{"formula": "monoclinic Li₇O₈RbSi₂", "sg": "C2/m", "xc": "r²SCAN", "volume per atom [Å³ per atom]": 11}
{"formula": "tetragonal NpO₄Rb₂", "sg": "I4/mmm", "xc": "r²SCAN", "volume per atom [Å³ per atom]": 19}
{"formula": "orthorhombic CoSY₂", "sg": "Cmcm", "xc": "r²SCAN", "volume per atom [Å³ per atom]": 21}
{"formula": "monoclinic AmO₅SiTi", "sg": "Cc", "xc": "r2SCAN+U", "volume per atom [Å³ per atom]": 12}
{"formula": "orthorhombic Co₆Ga₅Hf", "sg": "Cmmm", "xc": "r²SCAN", "volume per atom [Å³ per atom]": 12}
{"formula": "monoclinic Nb₂₅S₄₈", "sg": "Cm", "xc": "r²SCAN", "volume per atom [Å³ per atom]": 20}
{"formula": "rhombohedral As₂HgK₂Na₂", "sg": "R3̄m", "xc": "r2SCAN+rVV10", "volume per atom [Å³ per atom]": 33}
{"formula": "hexagonal Mn₃O₈Zn₂", "sg": "P6₃mc", "xc": "r2SCAN+U", "volume per atom [Å³ per atom]": 10}
{"formula": "monoclinic Ce₂Na₃Se₆Zr", "sg": "C2/m", "xc": "r2SCAN+rVV10", "volume per atom [Å³ per atom]": 26}
{"formula": "monoclinic LiSb₂Se₆Tl₃", "sg": "C2/m", "xc": "r2SCAN+rVV10", "volume per atom [Å³ per atom]": 26}
{"formula": "hexagonal Co₂Nb₉S₆", "sg": "P6̄2m", "xc": "r²SCAN", "volume per atom [Å³ per atom]": 18}
{"formula": "trigonal AsAuBa₆", "sg": "P3̄1c", "xc": "r²SCAN", "volume per atom [Å³ per atom]": 54}
{"formula": "V6AuAl", "sg": "Pm-3", "xc": "r²SCAN", "volume per atom [Å³ per atom]": 14}
{"formula": "ScHfZn4", "sg": "Pmmm", "xc": "r²SCAN", "volume per atom [Å³ per atom]": 17}
{"formula": "Co2Rh3Pt2", "sg": "Cmmm", "xc": "r²SCAN", "volume per atom [Å³ per atom]": 14}
{"formula": "tetragonal AgAu₆V", "sg": "P4/mmm", "xc": "r²SCAN", "volume per atom [Å³ per atom]": 17}
{"formula": "orthorhombic AlNb₆Ta", "sg": "Cmmm", "xc": "r²SCAN", "volume per atom [Å³ per atom]": 18}
{"formula": "Y2Fe14B", "sg": "P42/mnm", "xc": "r²SCAN", "volume per atom [Å³ per atom]": 13, "expt.": "volume 13.54 Å³/atom (diffraction)"}
{"formula": "orthorhombic Bi₂OSr₃", "sg": "Pbam", "xc": "r2SCAN+rVV10", "volume per atom [Å³ per atom]": 30}
{"formula": "trigonal Cl₆GaHfNa", "sg": "P3̄1c", "xc": "r2SCAN+rVV10", "volume per atom [Å³ per atom]": 27}
{"formula": "tetragonal Pd₂SrZn₂", "sg": "I4/mmm", "xc": "r²SCAN", "volume per atom [Å³ per atom]": 20}
{"formula": "CsAgPuBr5", "sg": "C2/c", "xc": "r2SCAN+rVV10", "volume per atom [Å³ per atom]": 37}
{"formula": "orthorhombic La₄O₄Se₃", "sg": "Amm2", "xc": "r²SCAN", "volume per atom [Å³ per atom]": 21, "expt.": "volume 21.19 Å³/atom (diffraction)"}
{"formula": "tetragonal CoGa₂Mn", "sg": "I4/mmm", "xc": "r²SCAN", "volume per atom [Å³ per atom]": 13, "expt.": "CoGa2Mn (Fm-3m): volume 12.47 Å³/atom (diffraction)"}